formula	space group	case	experiment	method	remark	theoretical energy band gap [eV]
Ga7P3As3Sb	R3m, No. 160	under uniaxial strain of +1.2% in the [0001] direction	-	r2SCANh	-	0.63
Y2PdCd	P4/mmm	-	-	DFT (LDA)	-	0.00
Sr2NaO2Br	R-3m, No. 166	-	-	SG4	-	2.08
TaIrNiAl	R3m, No. 160	-	-	HISS	-	0.00
Al4SiGe3P4	Cm	-	-	DFT-PBEsol	-	0.59
HfNbZn2	Fm-3m, No. 225	-	-	DFT-r2SCAN	-	0.00
ScInSe2	P6_3/mmc, No. 194	-1% (0001) biaxial strain	-	evGW@r2SCAN	-	0.58
Ga3Al2AsSb4	R3m	-0.8% uniaxial strain along [0001]	-	MS1	-	0.00
HfVSi2C4	P3m1, No. 156	-	-	DFT-HSE06	-	0.00
Mg3Rh2Au	Cmmm, No. 65	lattice fixed to that of Mg3Rh2Ni	-	DFT (LDA)	-	0.00
MgZnPbSnS4	P2/m, No. 10	-	-	BEEF-vdW	doubtful: the gap is so narrow that the bands may be crossed or inverted	0.10
RbCl2F	P4/mmm, No. 123	uniaxially strained by +1% along [100], zero transverse strain	-	B3LYP	-	4.19
NiCu2Al	I4/mmm, No. 139	-	-	DFT-r2SCAN	-	0.00
Rh2NiSb	I4/mmm, No. 139	-	-	DFT-HSE06	-	0.00
lead metastannate (PbSnO3)	R-3, No. 148	3 GPa	PbSnO3 (Fd-3m) at ambient pressure: band gap = 2.8 eV (powder, UV-vis diffuse reflectance)	DFT-HSE06	-	3.87
Ca3Al4Zn2	P-62m, No. 189	-	-	PBEsol+SOC	-	0.00
cubic perovskite barium zirconate	-	uniaxially strained by +2% along [001], zero transverse strain	unstrained BaZrO3 (perovskite, Pm-3m): band gap = 5.0 eV (powder, optical spectroscopy)	DFT-r2SCAN	-	3.63
SrCa2As2	P-3m1, No. 164	lattice fixed to that of SrCa2P2	-	GLLB-SC	-	3.12
MoAl	P4/mmm, No. 123	-	-	DFT-HSE06	-	0.00
ordered Mg0.5Cd0.25Zn0.25O	R-3m, No. 166	uniaxially strained by +3% along [0001], zero transverse strain	-	v2-sregTM	-	1.77
niobium (Nb)	Im-3m, No. 229	under uniaxial strain of +1.5% in the [001] direction	unstrained Nb (Im-3m): band gap = 0 eV (a metal, no gap)	DFT-HSE06	-	0.00
ordered Na0.5Li0.5AuF4	C2/m, No. 12	+1.2% (001) biaxial strain	-	GLLB-SC	-	4.09
Cs2CaCd2S4	C2/m, No. 12	under uniaxial strain of -2.4% in the [100] direction	-	DFT-HSE06	-	2.99
ordered In0.5Ga0.5P	P3m1, No. 156	0.5 GPa	In0.5Ga0.5P (alloy, F-43m) at ambient pressure: band gap = 1.9 eV (298 K, direct, random alloy (disordered Ga/In))	GW (G₀W₀@PBE)	-	1.31
Be2Cd3STe4	Imm2, No. 44	4 GPa	-	DFT-HSE06	-	1.96
MnNi3S4	P-43m, No. 215	-1.5% (110) biaxial strain	-	DFT-HSE06	-	0.00
MoTi2Al	Fm-3m, No. 225	lattice fixed to that of MoMn2Al	-	PBEsol+DMFT	-	0.00
Li3SH	Pm-3m, No. 221	-	-	DD-RSH-CAM	-	5.94
CoIr3Sb4Te4	R3, No. 146	-	-	DFT-HSE06	-	1.16
BiSb3Te6	Pm	-	BiSb3Te6 (alloy, R-3m): band gap = 0.17 eV (FTIR absorption edge)	HSE06+D3(BJ)	-	0.32
zirconium disilicide (ZrSi2)	P6_222, No. 180	-	ZrSi2 (phase not stated): band gap = 0 eV (metallic, no gap)	HSE12s	-	0.00
tin telluride (SnTe)	P4_2/mmc, No. 131	-	SnTe (NaCl type, Fm-3m): band gap = 0.18 eV (300 K)	mTASK	-	0.00